HfPtSi [F-43m, no. 216] by PBE → volume per atom 19 Å³/atom; vs measured: HfPtSi (Pnma): volume 15.91 Å³/atom (diffraction)
ordered ZnSe0.5Te0.5 [P-4m2, no. 115] by PBEsol → volume per atom 25 Å³/atom